DFT results

We ran SG4 on Al3Ga4SbAs6 [R3m] and found that its volume is 24 Å³/atom.
When PdTiGe [P-62m] is calculated with GGA-PBEsol, the volume is 15 Å³/atom. When PdTiGe (P-62m) is measured, the volume is 15.52 Å³/atom (293 K, diffraction).